DFT results

Within DFT-PBE, ordered GaP0.25As0.25Sb0.5 in P1, No. 1 (uniaxial strain ε = +0.75% along [100]) is found to have a calculated band gap Eg of 0.00 eV.

Within HSE06@PBE, SrHgPBr in Pmm2, No. 25 (uniaxial strain ε = -2% along [010]) is found to have a calculated Eg^dir of 1.625 eV.

Bi2Se in P-3m1, No. 164 (+2% isotropic strain within the (10-10) plane) was studied in GFN1-xTB (tight binding) (remark: doubtful: the cells may differ in a second way, such as a distortion that only some of them made, so their differences needn't come from the stated change), where its V/N equals 29.4 Å3/atom.

Within GFN1-xTB (tight binding), Ru11Pt in Pmm2, No. 25 (uniaxial strain ε = +0.75% along [100]) is found to have a strain energy of 0.948 meV per atom and a uniaxial stress σ (positive in tension) of 2.411 GPa.

ordered In0.5Al0.5Sb in P3m1, No. 156 was studied in DFT-PBEsol, where its V/N equals 31.8 Å3/atom.

Within DFT (LDA), Ga2AlAs2Sb in Imm2, No. 44 (-2.25% strain along the [100] axis, no transverse cell relaxation) is found to have a calculated band gap Eg of 0.45 eV.

Within DFT-PBE, ordered Cd0.5Zn0.5S0.5Se0.5 in Cm, No. 8 (-1.5% isotropic strain within the (010) plane) is found to have a lattice parameter a of 15.04 Å, a lattice constant b of 4.164 Å, a lattice parameter c of 9.697 Å, a ρ of 4.914 g/cm³, an average nearest-neighbor distance of 2.433 Å and a shortest Cd nearest-neighbour distance of 2.538 Å.

In the lab, unstrained CaCd2P2 (P-3m1) shows a volume of 22.28 Å³/atom (diffraction). Within DFT-PBEsol, CaCd2P2 in P-3m1, No. 164 (+1% isotropic strain within the (0001) plane) is found to have a V/N of 22.0 Å3/atom.

Within PBE+D3(BJ), ordered BiSbS1.5Te1.5 in Cm, No. 8 is found to have an electron effective mass of 0.17 m_e.

As measured, unstrained Mg (hcp, P63/mmc) has a highest zone-centre phonon of 7.23 THz (290 K, Γ3+ mode, from force-constant fit to measured phonon data). hcp Mg in P63/mmc (-3.6% biaxial strain in the (11-20) plane) was studied in DFT-PBE (remark: without LO-TO splitting), where its top zone-centre optical mode equals 294 cm⁻¹.

ABW-type CsAlSiO4 (+3.6% shear deformation between [010] and [001]) was studied in DFT-PBE, where its calculated band gap Eg equals 4.75 eV.

Within DFT-PBEsol, Li2AgSn in F-43m is found to have an electronic density of states near the Fermi level (within about 0.2 eV) of 0.273 states/eV per atom and an average Fermi velocity of 9.901 10⁵ m/s.